First-principles data

SevenNet-l3i5 (machine-learned potential) predicts that β-AlLi in No. 227 (biaxial ε∥ = +0.75%, (001) plane) has a minimum optical phonon frequency ω_min at the Γ point (imaginary modes negative) of 226.5 cm⁻¹.
DFT (PBE) gives Ni3FeB2 in No. 42 ((100) biaxial strain, ε∥ = +1.5%, ε⊥ = 0) a total magnetic moment per atom of 0.38 μB/atom.
DFT (PBEsol) predicts that NiCo2Si6 in Immm has a formation energy from the elements of -0.57 eV atom⁻¹.
DFT (PBEsol) predicts that Ba3ZrTi2O9 in P4mm (-2% biaxial strain in the (001) plane) has a strain component in the direction normal to (001) of 2.946 %.
PET-OMat-S (machine-learned potential) gives MoW2Si6 in No. 12 (-0.75% uniaxial deformation along [100]) a V/N of 13.6 Å^3/atom.
r2SCAN meta-GGA predicts that Hf3C2N in No. 12 has a shortest Hf–X distance (X in the first shell) of 2.273 Å and a maximum first-shell Hf–neighbour separation r_max of 2.324 Å.
DFT (PBE) gives HfSi3C4 in No. 156 (P = 5 GPa) (remark: doubtful) a CBM effective mass of 0.81 m_e.
DFT (PBEsol) predicts that ordered Cd0.4Zn0.6S in No. 160 ((11-20) biaxial strain, ε∥ = -3%, ε⊥ = 0) has a harmonic mean of the directional hole effective masses of 0.434 m_e, a strain energy per atom of 21.86 meV per atom and an avg. in-plane stress (+ = tension) of -5.487 GPa.
rev-vdW-DF2 gives ordered WSe0.5Te1.5 in No. 156 a B0 of 42 GPa.
WC gives IrRuNa4O6 in No. 5 a total magnetic moment per atom of 0.25 μB/atom.
In experiments on unstrained Ni2BaAs2 (C2/m), the band gap is 0 eV (a metal, no gap). DFT-LDA gives Ni2BaAs2 in No. 12 (biaxial ε∥ = -1%, (001) plane) a theoretical band-gap energy of 0.00 eV.
HSE06 hybrid DFT gives ZnSiN2 in No. 156 (-1% uniaxial deformation along [0001]) a theoretical minimum direct energy gap of 1.864 eV.